Computed values

Crystal  Symmetry  System  Theory  Mean atomic volume [Å³/atom]  lab value
Th₂NSbO  P3m1  -  DFT-PBEsol  21  -
ScPdF₆  P-1  -  PET-OMat-S (machine-learned potential)  15  -
CSi₃  Cm  -  DFT-r2SCAN  15  -
ordered Sn₀.₅Ge₀.₂₅Si₀.₂₅  Pmm2  at 0.5 gigapascals  DFT-PBEsol  27  -
ordered In₀.₂₅Al₀.₇₅P₀.₂₅Sb₀.₇₅  R3m  under uniaxial strain of -3% in the [11-20] direction  DFT (LDA)  27  -
CuAgB₂S₄  I-4  +1.2% equibiaxial strain in (100)  r2SCANh  15  -
Tl₃In₂Cl₂Br₃  Cm  +1.2% equibiaxial strain in (001)  DFT (LDA)  32  -
Ag2GaAlS4  I-4  -  PET-OMat-S+D3(BJ) (machine-learned potential)  21  -
InAl5  Pmmm  -  WC  18  -
NbTiWSi6  P2  -  DFT-r2SCAN  14  -
Pb3S2Te  P-3m1  -  AM05  28  -
CaWO4  I41/a  -  DFT (LDA)  12  volume 13.03 Å³/atom (diffraction)
CsBr₃  R-3m  -  DFT-PBEsol  36  -
Hf₂NbIrO₈  Cmm2  -  DFT-PBEsol  12  -
ordered Cd₀.₄Hg₀.₆Te  R3m  -  DFT-r2SCAN  35  -
SrSnO₃  R-3  -  HSEsol+SOC  14  SrSnO3 (Pnma): volume 13.13 Å³/atom (diffraction)
TaTiW₂  Fm-3m  -  SevenNet-0 (machine-learned potential)  16  -
Ta₈CoSi₃  P422  -  DFT-HSE06  16  -
Pt₃CuAl₂  P3m1  +1.2% equibiaxial strain in (0001)  r2SCAN+D3(BJ)-ATM  15  -
AuCu  Pmmn  -  MACE-MPA-0 (machine-learned potential)  15  AuCu (P4/mmm): volume 14.39 Å³/atom (diffraction)
Sr2OI2  Ibam  -  WC  31  volume 31.09 Å³/atom (173 K, diffraction)
ordered Ge₀.₆₂₅Si₀.₃₇₅  Cm  +1% equibiaxial strain in (010)  PET-OMat-S (machine-learned potential)  23  -
MgZn₂Ir  Fm-3m  -  AM05+SOC  14  -
RuPdZn₂  Fm-3m  -  DFT-PBEsol  13  -
PdInBi  P6₃mc  -  DFT-HSE06  24  -
CuGaSe2  P3m1  -  DFT-r2SCAN  22  CuGaSe2 (I-42d): volume 21.76 Å³/atom (293 K, diffraction)
CsHS  I4/m  -  DFT-r2SCAN  26  -
Pb₃SnO₆  R-3  -  MACE-MPA-0 (machine-learned potential)  15  -
CaBi  P6₃/mmc  +0.8% equibiaxial strain in (0001)  DFT-r2SCAN  35  -
CuPS₄  P-1  -  r2SCAN+D3(BJ)  24  -
Ge6STe5  P-3m1  -  DFT-r2SCAN  25  -
B₄PAsSb₂  R3m  -  PET-OMAD-S+D3(BJ) (machine-learned potential)  15  -